Computed values

AsS (arsenic monosulfide) (space group C2/c, No. 15), at 1.5 GPa | TASK | harmonic average of the effective mass of holes over crystal directions: 0.651 mₑ
K2Fr4ICl5 (space group P-3m1, No. 164), at 4 GPa | HSE06 | length of lattice vector a: 4.580 Å | c-axis lattice parameter: 23.68 Å | mass per unit volume: 4.919 g cm⁻³ | mean NN distance: 3.255 Å | distance from francium to the closest atom in its first coordination shell: 3.362 Å | longest Fr bond length in the first coordination shell: 3.366 Å
H4Hg2N2BrCl (space group Pmm2), +2.4% biaxial strain in the (001) plane, other dimensions held | PBEsol | average electron effective mass: 0.53 mₑ
BeNa2GeAs2 (space group P3m1, No. 156) | PET-OMAD-S (machine-learned potential) | isotropic shear modulus μ (Hill approximation): 12.90 GPa | polycrystalline Young's modulus (Hill): 34.83 GPa | elastic tensor component C11: 109.5 GPa | elastic tensor component C12: 25.34 GPa | elastic tensor component C13: 13.29 GPa | elastic tensor component C33: 51.68 GPa
VS (space group I41md), on the lattice of NbS | HSE12s | theoretical bandgap: 0.00 eV
Al7P2As3Sb2 (space group R3m, No. 160) | r²SCAN | length of lattice vector a: 4.070 Å | c-axis lattice parameter: 70.06 Å | mass per unit volume: 3.564 g cm⁻³ | mean NN distance: 2.459 Å
GaAlPd2Mg6 (space group Pmm2, No. 25), -0.5% [010] uniaxial strain | SevenNet-0 (machine-learned potential) (remark: doubtful: it relaxed to a cell whose proportions differ from the given one's by over 8%) | strain energy: 0.062 meV atom⁻¹ | σ_uniaxial (tensile > 0): -0.207 GPa
Sn6Au3Pd (space group P3m1, No. 156), -1.6% equibiaxial strain in (0001) | r²SCAN | strain along the (0001) plane normal: 1.794 %
SrYAuS3 (space group P21/m) | PBEsol | isotropic shear modulus μ (Hill approximation): 28.80 GPa | polycrystalline Young's modulus (Hill): 74.10 GPa | νH: 0.286 | longitudinal acoustic velocity (polycrystalline average): 4.096 km s⁻¹ | aggregate shear-wave velocity VS: 2.240 km s⁻¹
Ag5Pd3Al (space group Imm2), +2.4% biaxial strain in the (010) plane | MS2 | D(E) averaged from about 0.2 eV below to about 0.2 eV above EF: 0.312 states/eV per atom
GaIn4N5 (space group I4/m, No. 87), +1.6% [100] uniaxial strain | GFN1-xTB (tight binding) | strain energy: 2.196 meV atom⁻¹ | σ_uniaxial (tensile > 0): 3.106 GPa
RhLiSi2 (space group P4/nmm, No. 129) | PBEsol | D(E) averaged from about 0.2 eV below to about 0.2 eV above EF: 0.270 states/eV per atom
LiCo2IO6 (space group R3), +1.5% biaxial strain in the (10-10) plane | N12-SX (remark: doubtful: the k-points may have missed a band edge, or a crossing of bands) | theoretical bandgap: 2.32 eV
Pd2Mn (space group C2/m, No. 12) | PBEsol+DMFT | largest screened d-shell local moment in the paramagnetic phase: 4.084 Bohr magnetons | largest instantaneous d-electron local moment: 4.162 Bohr magnetons
L12 Pt3Sn (space group Pm-3m), +1% uniaxial strain along [111] | r²SCAN | D(E) averaged from about 0.2 eV below to about 0.2 eV above EF: 0.287 states/eV per atom | average vF: 3.166 10⁵ m/s | strain energy: 0.951 meV atom⁻¹ | σ_uniaxial (tensile > 0): 1.915 GPa
Ti2Hf3C2N3 (space group R3m, No. 160) | PBEsol | average volume per atom: 10.9 Å³/atom
Pt3Nb (space group Pmmn, No. 59), -1% equibiaxial strain in (100) | r²SCAN | D(E) averaged from about 0.2 eV below to about 0.2 eV above EF: 0.560 states/eV per atom | strain energy: 4.934 meV atom⁻¹ | average in-plane normal stress (+ tensile, − compressive): -5.051 GPa
HfPbCs2Se4 (space group P2/m, No. 10) | PBEsol | mass per unit volume: 6.449 g cm⁻³ | mean NN distance: 2.937 Å | length of lattice vector a: 7.476 Å | b lattice parameter: 4.106 Å | c-axis lattice parameter: 8.421 Å | ∠(a, c) of the conventional cell: 105.5 deg
HCdOF (space group Pmn2_1, No. 31) | PBEsol | ΔHf: -1.55 eV/atom
C14H16Cu2N8S4 (space group P-1, No. 2) | r2SCAN+D3(BJ) (remark: without LO-TO splitting) | highest optical phonon frequency at Γ: 3621 cm^-1
AuCrTe2 (space group Cm), on the lattice of AgCrTe2 | r²SCAN | magnetization M: 0.00 μB per atom
Sn5SiGe6 (space group P3m1) | GFN1-xTB (tight binding) | elastic tensor component C44: 20.97 GPa | νH: 0.339 | calculated Vickers hardness (empirical relation): 3.383 GPa | longitudinal acoustic velocity (polycrystalline average): 4.154 km s⁻¹ | aggregate shear-wave velocity VS: 2.048 km s⁻¹ | Debye temperature from elastic wave velocities: 227.1 K
CoFe3Hf4 (space group P4/mmm, No. 123) | MACE-MPA-0 (machine-learned potential) | ΔHf: -0.34 eV/atom
V3Hf4Ga (space group Pmmm) | rVV10 (remark: doubtful) | magnetization M: 0.23 μB per atom
BiGaKH (space group P3m1, No. 156) | r²SCAN (remark: doubtful) | mean first-shell distance at the Ga site: 1.637 Å
CTe2 (carbon ditelluride) (space group Pbcn, No. 60) | HSE06+D3(BJ) | theoretical minimum direct band gap: 1.085 eV | harmonic average of the effective mass of holes over crystal directions: 0.281 mₑ
CO (carbon monoxide) (space group Pnma, No. 62), at 0.5 GPa | DD-r2SCANH | theoretical minimum direct band gap: 11.55 eV
stannite copper zinc silicon sulfide (space group I-42m, No. 121), -1.6% equibiaxial strain in (110) | HSE06 | average volume per atom: 17.9 Å³/atom [expt.: unstrained Cu2ZnSiS4 (Pmn21): volume 18.26 Å³/atom (296 K, diffraction)]
Ni3CuS4 (space group P-43m, No. 215) | HSE06 | D(E) averaged from about 0.2 eV below to about 0.2 eV above EF: 0.405 states/eV per atom
AuNaSe (space group Cmme, No. 67) | N12 | average volume per atom: 26.4 Å³/atom
AlNiCo2 (space group P4/mmm, No. 123) | PBEsol | min. optical phonon freq. at Γ (imag. as negative): 187.6 cm^-1
AgAu2Ni3Sb2 (space group Amm2, No. 38) | PET-OMat-S (machine-learned potential) | average volume per atom: 17.3 Å³/atom